DFT results

ordered Sn0.5Ge0.5 (space group F222, no. 22), (100) in-plane biaxial strain of -2.4% | GFN1-xTB (tight binding) | atomic volume 19.7 Å^3/atom
In6As5Sb (space group Cm) | PBEsol | average In-site bond length (4 nearest neighbors) 2.670 Å
CoV2RuO6 (space group R3, no. 146) | r²SCAN (remark: doubtful) | ρ_calc 5.979 g/cm3 | average nearest-neighbor distance ⟨d_NN⟩ 1.934 Å | unit-cell parameter a 4.930 Å | lattice parameter c 14.17 Å | average Co-site bond length (6 nearest neighbors) 2.048 Å
4H-silicon carbide (space group P6_3mc, no. 186), -1% [0001] uniaxial strain | GFN1-xTB (tight binding) | computed direct band gap 3.141 eV [experiment: unstrained SiC (3C, F-43m): smallest direct gap = 6.0 eV (298 K)]
akimotoite (magnesium metasilicate), (0001) in-plane biaxial strain of +3% | BLYP (remark: without LO-TO splitting) | highest phonon wavenumber at q = 0 (without LO–TO splitting) 715 cm⁻¹ [experiment: unstrained MgSiO3 (R-3): highest zone-centre phonon = 802 cm⁻¹ (powder, 293 K, Raman spectroscopy)]
ordered ZnSe0.5Te0.5 (space group P3m1, no. 156), +1.5% shear, axes [1-100] and [0001] | Stillinger-Weber (force field) (remark: without LO-TO splitting) | highest phonon wavenumber at q = 0 (without LO–TO splitting) 315 cm⁻¹
IrPtGeSi (space group Pm, no. 6), (001) in-plane biaxial strain of +3.6% | PBE | atomic volume 16.2 Å^3/atom
ordered CrP0.5As0.5 (space group P-6m2, no. 187) | PBEsol | electronic density of states near the Fermi level (within about 0.2 eV) 0.683 states/eV per atom | Fermi velocity averaged over the Fermi surface 3.083 10⁵ m/s | spin polarization near E_F 24.68 % | largest local spin magnetic moment μ_spin 2.056 Bohr magnetons